DFT results

| Crystal | Symmetry | Case | observed | Functional | Remark | Result |
|---|---|---|---|---|---|---|
| Zr2NiGe | P21/m | - | - | DFT (r2SCAN) | - | absorption of a small sphere in water (400 to 700 nm) 17 μm²/μm³; absorption of a small sphere in water (700 to 1350 nm) 6.6 μm²/μm³ |
| ZrAu2Zn | Fm-3m | - | - | DFT (r2SCAN) | - | calculated band gap with spin-orbit coupling 0.00 eV |
| Ag2AuAsS4 | I-4 | - | - | DFT (r2SCAN) | - | electron density of states mass 0.080 m_e; effective density of conduction states at 300 K 5.7e+17 per cm³; distance to the next conduction band 2.27 eV; hole mass 0.76 m_e; hole density of states mass 1.5 m_e; effective density of valence states at 300 K 4.8e+19 per cm³ |
| LaAlF6 | R-3m | - | - | DFT (r2SCAN) | - | formation energy -4.15 eV per atom |
| Lu(TeO3)F | P21/m | - | - | DFT (r2SCAN) | - | electron density of states mass 1.8 m_e; effective density of conduction states at 300 K 5.9e+19 per cm³; distance to the next conduction band 1.54 eV; hole mass 2.1 m_e; hole density of states mass 6.3 m_e; effective density of valence states at 300 K 4e+20 per cm³ |
| Y2C | P-3m1 | - | - | r2SCAN+rVV10 | metallic, and in good metals electrons carry most of the heat | bulk over shear modulus 2.47; longitudinal sound speed 4.62 km/s; transverse sound speed 2.37 km/s; mean sound speed 2.65 km/s; Debye temperature 277 K; minimum lattice thermal conductivity 0.64 W/(m K) |
| Sr2Cu2SbP | P-6m2 | - | - | DFT (r2SCAN) | - | mean Bader charge (Sr) 1.42 e; mean Bader charge (Cu) -0.18 e; mean Bader charge (Sb) -1.07 e; mean Bader charge (P) -1.41 e |
| Ce2(C3H2O6)3·6H2O | R32 | - | - | r2SCAN+rVV10 | - | elastic constant (C11) 61.7 GPa; elastic constant (C12) 39.7 GPa; elastic constant (C13) 29.7 GPa; elastic constant (C33) 41.8 GPa; elastic constant (C44) 23.4 GPa; elastic constant (C14) -6.6 GPa |
| ZrNi2Ge2 | P4/nmm | - | - | DFT (r2SCAN) | - | states at the Fermi level 0.40 per eV per atom |
| Ti2VPd8 | C2/m | - | - | DFT (r2SCAN) | - | mean Bader basin volume (Ti) 9.4 Å³; mean Bader basin volume (V) 10.6 Å³; mean Bader basin volume (Pd) 16.9 Å³ |
| LaY2Ir7Cu2 | R-3m | - | - | DFT (r2SCAN) | - | interband ε2 (3 eV) 16; interband ε2 (5 eV) 7.3 |
| RbCrP2O7 | P21/c | - | - | hybrid DFT (HSE06) | - | calculated least direct gap 5.04 eV |
| Sr2InTaO6 | Fm-3m | - | Sr2InTaO6 (P21/c): band gap = 3.84 eV (powder, diffuse reflectance) | hybrid DFT (HSE06) | - | calculated band gap 5.96 eV |
| ZrNi12In3 | P4/mmm | - | - | DFT (r2SCAN) | - | states at the Fermi level 0.70 per eV per atom |
| TbCu4Ag | F-43m | - | - | DFT (r2SCAN) | - | shear modulus 42.2 GPa; Young's modulus 113 GPa; Poisson ratio 0.34; density 9.74 g/cm³; hydrostatic bulk modulus 121 GPa; universal anisotropy index 0.02 |
| LaGaSi | P63/mmc | - | - | DFT (r2SCAN) | - | plasma frequency 2.96 eV; rms Fermi velocity 5.52 ×10⁵ m/s; resistivity times mean free path 32.3 ×10⁻¹⁶ Ω m²; lowest plasma frequency 2.53 eV; highest plasma frequency 3.16 eV; resistivity times mean free path along best axis 28.9 ×10⁻¹⁶ Ω m² |
| Fr2AmO4 | I4/mmm | - | - | DFT (r2SCAN) | - | electrons per atom (filled shells, Am 6d) 1.6; band centre from the valence band top (filled shells, Am 6d) -3.74 eV; electrons per atom (filled shells, Am 5f) 5.8; band centre from the valence band top (filled shells, Am 5f) -2.11 eV; electrons per atom (filled shells, O 2p) 4.7; band centre from the valence band top (filled shells, O 2p) -2.51 eV |
| NaZnSbS3 | P21/m | - | - | hybrid DFT (HSE06) | - | calculated least direct gap 2.70 eV; calculated band gap with spin-orbit coupling 2.37 eV; calculated least direct gap with spin-orbit coupling 2.64 eV |
| BaCd2 | Imma | - | - | DFT (r2SCAN) | - | wavelength (dip in reflectance) 450 nm; reflectance (dip in reflectance) 52 % |
| WNi14Cu | P4/mmm | - | - | DFT (r2SCAN) | - | nearest neighbours (Ni–Ni) 2.46 Å; nearest neighbours (Ni–Cu) 2.49 Å; nearest neighbours (W–Ni) 2.49 Å |
| CaZn11Ge | C2/m | - | - | DFT (r2SCAN) | - | electrons per atom (filled shells, Zn 3d) 10; band centre from the Fermi level (filled shells, Zn 3d) -7.90 eV; electrons per atom (filled shells, Ge 4s) 1.8; band centre from the Fermi level (filled shells, Ge 4s) -9.03 eV; electrons per atom (filled shells, Ge 4p) 4.0; band centre from the Fermi level (filled shells, Ge 4p) -4.02 eV |
| Zr5AlSb2 | I4/mcm | 121Sb Mössbauer spectrum | - | DFT (r2SCAN) | - | isomer shift against InSb (Sb) 2.20 mm/s; quadrupole coupling (Sb) -5.24 mm/s; field gradient Vzz (Sb) 12.0 ×10²¹ V/m²; field gradient's asymmetry (Sb) 0.93 |
| FeCrV2O8 | C2/m | - | - | r2SCAN+U | - | energy above hull 15 meV/atom; density 3.91 g/cm³ |
| YAgF4 | I41/amd | - | - | DFT (r2SCAN) | - | gap slope with pressure -0.5 meV/GPa; calculated gap slope with log volume 0.05 eV; calculated least direct gap slope with log volume 0.05 eV; hydrostatic bulk modulus 92.0 GPa |
| C14H9ClN4O2 | P21 | - | - | r2SCAN+rVV10 | - | mean Bader charge (C) 0.11 e; mean Bader charge (H) 0.10 e; mean Bader charge (O) -0.48 e; mean Bader charge (N) -0.31 e; mean Bader charge (Cl) -0.24 e |
| CaCo2ZnGe2 | P-3m1 | - | - | DFT (r2SCAN) | - | width of hyperbolic range 0.00 eV; mean interband ε2 from 800 to 2500 nm 22 |
| TiTaFe2Ir2Al2 | P-4m2 | - | - | DFT (r2SCAN) | - | bulk modulus 212 GPa |
| ordered In0.25Al0.75As | P-43m | - | - | GW (G0W0@r2SCAN) | - | calculated band gap 2.45 eV |
| Ca2B5O9Cl·H2O | Cc | - | - | DFT (r2SCAN) | - | electrons per atom (filled shells, Cl 3p) 5.7; band centre from the valence band top (filled shells, Cl 3p) -1.49 eV |
| TiNbB2 | Amm2 | - | - | DFT (r2SCAN) | - | quadrupole coupling size (Nb) 30.9 MHz; highest NQR line (Nb) 4.91 MHz |
| Zr3Fe8Ir | R3m | - | - | DFT (r2SCAN) | - | electrons per atom (filled shells, Zr 4d) 3.2; band centre from the Fermi level (filled shells, Zr 4d) -2.50 eV; electrons per atom (filled shells, Fe 3d) 6.7; band centre from the Fermi level (filled shells, Fe 3d) -2.62 eV; electrons per atom (filled shells, Ir 5d) 8.0; band centre from the Fermi level (filled shells, Ir 5d) -2.93 eV |
| Ba2(O2)F2 | C2/m | - | - | r2SCAN shifted to the HSE06 gap | - | onset of direct absorption at 1 per μm 5.81 eV; calculated onset above band gap 0.78 eV; onset of direct absorption at 10 per μm 6.58 eV; direct absorption at 589 nm 0.00 per μm; efficiency of an ideal solar cell 0.5 μm thick by direct absorption 0.0 % |